Simulation summary

formula, space group, case, functional, remark, result, lab value
Si7Sn5, Cm, "As_Si center (site 2 of 7), As doping level: 7.14%", r²SCAN, -, lattice constant a 18.09 Å; lattice constant b 4.203 Å; lattice constant c 8.397 Å; mean distance from the doped site to its 4 nearest neighbours 2.688 Å; change in volume per atom 0.654 %, -
HfZr2N3, P-3m1, -, WC, doubtful: it includes the strain energy of another functional's geometry, formation energy -2.17 eV/atom, -
carbon, -, "N_C center in a sheet, 1 of 32 replaced", HSE, doubtful, net spin moment of the cell 0.500 μB; largest spin moment on one atom 0.046 μB, -
alumina, R-3, "Vac_Al^{0} center (site 2 of 3), cell size N_atoms = 40", GGA-PBE, -, net spin moment of the cell 3 μB; largest spin moment on one atom 0.343 μB, -
CsCl-type RbI, Pm-3m, "(110) surface, 12.3 Å film", HSE, -, calculated smallest direct gap 4.189 eV, bulk RbI (Fm-3m): band gap = 6.2 eV (at an uncertain temperature)
Ge3Si, P3m1, "(11-20) surface, 11.8 Å film, hydrogen-capped", HSE, -, ionization potential 4.79 eV, -
BAlSb2, R3m, "(11-20) surface, 8.1 Å film", DFT-LDA, -, calculated band gap 0.42 eV, -
Si8TaW2Zr, C222, -, GGA-PBEsol, -, density of states within about 0.4 eV of the Fermi level 0.340 states/eV per atom; shear modulus (Hill average) 112.8 GPa; Young's modulus (Hill average) 280.9 GPa; highest zone-centre vibration of the computed cell 440.5 cm⁻¹; energy of mixing from ZrWSi4 and TaWSi4 in the F222 structure 1.529 meV/atom, -
TiSb2, -, "(101) film, about 11 Å thick, with Sn for the outermost Sb", GGA-PBE, -, work function 3.81 eV, -
As3B2Ga(100) surface, Imm2, 3.6 Å slab, GGA-PBE, -, electron affinity 3.87 eV, -
rutile titanium dioxide(001) surface, P4_2/mnm, 8.9 Å slab, GGA-PBE, -, surface energy 0.99 J/m2, "TiO2 (rutile, P42/mnm): mean surface energy = 2.2 J/m² (anhydrous surface)"
SSiTh, I4/mmm, "Cl_S center, 1 of 10 replaced", GGA-PBEsol, -, substitution energy 0.54 eV, -
ordered Sc0.8Al0.2N, C2/m, -, GGA-PBEsol, -, lowest optical phonon at the zone centre (negative if imaginary) 205.2 cm⁻¹, -
beta-magnesium silicide, -, "Si_Mg^{0} center, cell size N_atoms = 24", r²SCAN, doubtful, net spin moment of the cell 0.222 μB; largest spin moment on one atom 0.029 μB, -
CoPdAs, Pnma, -, PET-OMat-S (machine-learned potential), -, volume 13.8 Å³/atom, -
ordered BiBr0.5I2.5, Cm, "two-dimensional crystal, 1 monolayer", PBE+D3(BJ), -, formation energy -0.74 eV/atom, -
HfSi2, Fddd, "V substituting for Hf, 1 in 12", GGA-PBE, -, lattice constant a 5.023 Å; lattice constant b 8.573 Å; lattice constant c 8.870 Å; mean distance from the doped site to its 14 nearest neighbours 2.902 Å; change in volume per atom -1.702 %, -
AsPTe3, C2/m, "sheet, 3 layers", r²SCAN+D3(BJ), -, mean distance to the nearest neighbour 2.645 Å; height between the outermost atoms 20.66 Å; mean spacing of the layers 7.255 Å, -
zinc silicon nitride(11-20) surface, R3m, 9.2 Å slab, HSE06@PBE, -, calculated smallest direct gap 2.573 eV, -
S2SeZn3, P3m1, "Vac_S^{0} center (site 1 of 4), cell size N_atoms = 36", GGA-PBEsol, -, mean outward shift of the defect site's first shell of neighbours -0.245 Å; largest shift of a host atom 0.528 Å, -
ordered W0.25Mo0.75S2, P-6m2, "Br_S center (site 4 of 4), 1 of 24 replaced", rVV10, doubtful, net spin moment of the cell 0.257 μB; largest spin moment on one atom 0.036 μB, -
Zn2SSe, R3m, "(11-20) surface, 7.8 Å film", PBE0@PBE, -, ionization potential 6.99 eV, -
ordered WTaSe0.5S0.5Te3, Pm, -, GGA-PBEsol, -, mean distance from Se to its 3 nearest neighbours 2.632 Å; mean distance from S to its 3 nearest neighbours 2.499 Å, -
Al5Mo, P6_322, "Si_Al center (site 2 of 3), 1 of 30 replaced", r²SCAN, -, substitution energy 0.69 eV, -
LiAuI4, P21/c, -, PET-MAD-S 1.6 (machine-learned potential), doubtful: it includes the strain energy of another functional's geometry, formation energy -0.67 eV/atom, -
ordered TiSi0.5Ge0.5(010) surface, C2/m, 3.6 Å slab, GGA-PBEsol, -, density of states within about 0.2 eV of the Fermi level 1.443 states/eV per atom, -
ordered W0.5Mo0.5S2, Cm, "two-dimensional crystal, 2 ML", HSE06@PBE, -, calculated band gap 1.79 eV, "W0.5Mo0.5S2 (alloy, P63/mmc): optical gap = 1.87 eV (1 layer, reflectance contrast at room temperature)"
pyrite-type palladium diselenide(010) surface, -, 6.3 Å slab, DFT-LDA, -, surface energy 0.42 J/m2, -
OsO2, P42/mnm, -, MACE-MPA-0 (machine-learned potential), -, formation energy -1.06 eV/atom, formation enthalpy = -70.4 kcal/mol (298 K)
MoS4Ti, P-6m2, "N_S center (next to 3 Ti), 1 of 16 replaced", r²SCAN+D3(BJ), "doubtful: the average over energy may be far from the value at the Fermi level itself, and can even change the other way", density of states within about 0.4 eV of the Fermi level 0.170 states/eV per atom, -
ordered GaP0.2As0.4Sb0.4(11-20) surface, R3m, 8.2 Å slab, HSE03, -, ionization potential 5.11 eV, -
CoFe2, R32, -, GGA-PBE, -, density of states within about 0.4 eV of the Fermi level 1.528 states/eV per atom, -